{"formula": "tetragonal Ta2Co", "sg": "I4/mcm", "case": "-0.8% uniaxial strain along [001]", "xc": "EAM (force field)", "cell volume per atom [Å³/atom]": 16, "experiment": "unstrained Ta2Co (I4/mcm): volume 15.49 Å³/atom (diffraction)"}
{"formula": "Li2BaSiO4", "sg": "I-42m", "case": "-1% biaxial strain in the (100) plane", "xc": "evGW@r²SCAN", "calculated smallest direct gap [eV]": 7.968, "median energy of optical transitions [eV]": 14.36}
{"formula": "AgInTeS", "sg": "I212121", "xc": "PET-OMat-S+D3(BJ) (machine-learned potential)", "cell volume per atom [Å³/atom]": 28}
{"formula": "Co3Ga2In2", "sg": "R-3m", "case": "+1.5% biaxial strain in the (10-10) plane", "xc": "N12", "calculated bandgap [eV]": 0.0}
{"formula": "monoclinic C2CuN2Se2", "sg": "C2/m", "case": "at 2 GPa", "xc": "rVV10", "remark": "doubtful", "density of electronic states g(E) within roughly 0.2 eV on either side of the Fermi level [states/eV per atom]": 0.351, "largest local spin magnetic moment μ_spin [μ_B]": 0.000}
{"formula": "monoclinic Co3PdNi4", "sg": "C2/m", "case": "-1% biaxial strain in the (100) plane", "xc": "DFT-r2SCAN", "magnetic moment [μB per atom]": 1.1}
{"formula": "cubic Al", "sg": "Im-3m", "case": "at 5 GPa", "xc": "DFT-PBEsol", "density of electronic states g(E) within roughly 0.2 eV on either side of the Fermi level [states/eV per atom]": 0.404, "mean Fermi velocity ⟨v_F⟩ [10⁵ m/s]": 16.09}
{"formula": "monoclinic Pb3SnSeSTe2", "sg": "Pm", "case": "Pm order with 40% unlike pairs", "xc": "DFT-PBEsol", "formation enthalpy [eV/atom]": -0.4}